Task: estimate the PBEsol result for CuGaS2 [P4/mmm] (uniaxially strained by +2% along [001]).
Answer: atomic volume 15.5 Å^3/atom
Experiment gives unstrained CuGaS2 (I-42d) a volume of 18.75 Å³/atom (diffraction).